Simulation summary

crystal	space group	system	functional	remark	result	expt.
calcium selenide	P6₃/mmc	-	optB88-vdW	-	volume 26.7 Å3/atom	-
La2AgHg	Fm-3m	-	r2SCAN+rVV10	-	volume 28.3 Å3/atom	-
La₂GaNiO₆	R3̄	-	DFT (PBEsol)	-	net spin moment 0.10 μB per atom	-
Ta₆W	C2/m	+1.5% isotropic strain within the (010) plane	r2SCAN meta-GGA	-	N(E) within ~0.2 eV of E_F 1.090 states/eV per atom; strain-induced change in total energy 6.283 meV atom⁻¹; average in-plane stress (tensile positive) 3.764 GPa	-
AgC4N3	Ima2	+1.6% biaxial strain in the (010) plane	LC-ωPBE	-	theoretical minimum direct band gap 10.15 eV	-
LaYSn₂Sb₂O₁₂	P31m	+1.5% isotropic strain within the (0001) plane	r2SCAN meta-GGA	-	length of lattice vector a 5.402 Å; c-axis lattice parameter 10.00 Å; mass per unit volume 5.919 g/cm³; average distance from each atom to its closest neighbor 2.067 Å; shortest La–neighbor distance in the first coordination shell 2.327 Å; longest La bond length in the first coordination shell 2.327 Å	-
TaIrCo₄	F4̄3m	+0.75% isotropic strain within the (001) plane	DFT-LDA	doubtful	volume 11.6 Å3/atom	-
LaCo₂B₂	I4/mmm	[001] axis strained uniaxially by -1.5%	PET-MAD-S 1.6 (machine-learned potential)	-	volume 13.0 Å3/atom	-
BaSnCuSe₃	P2₁/m	-	r2SCAN meta-GGA	-	length of lattice vector a 8.910 Å; lattice parameter b 4.192 Å; c-axis lattice parameter 9.076 Å; mass per unit volume 5.665 g/cm³; average distance from each atom to its closest neighbor 2.716 Å; angle β between the conventional lattice vectors a and c 105.8 °	-
Ta6VCrMn8	I4/mmm	-	r2SCAN meta-GGA	-	volume 13.4 Å3/atom	-
HgCd₃Se₂Te₂	P3m1	-	r2SCAN meta-GGA	-	volume 32.1 Å3/atom	-
Pt₂Ag₅Au₅	Pmmm	+2% [010] uniaxial strain, lateral dimensions fixed	DFT (PBEsol)	-	N(E) within ~0.4 eV of E_F 0.386 states/eV per atom; strain-induced change in total energy 3.968 meV atom⁻¹; tension-positive uniaxial stress 3.732 GPa	-
Y₄TiP₅	I4/m	-	DFT (PBEsol)	-	N(E) within ~0.2 eV of E_F 0.279 states/eV per atom	-
ZnAl₂B₆	P6/mmm	at the lattice parameters of MgAl₂B₆	HSE06 hybrid DFT	-	N(E) within ~0.2 eV of E_F 0.082 states/eV per atom	-
SrHgGeSe4	Ama2	at 3 GPa	r2SCAN meta-GGA	-	volume 26.4 Å3/atom	SrHgGeSe4 (Ama2) at ambient pressure: volume 27.61 Å³/atom (293 K, diffraction)
CrMoN₂	P4/mmm	at p = 6 GPa	DFT (PBEsol)	-	change in cell volume -1.844 %	-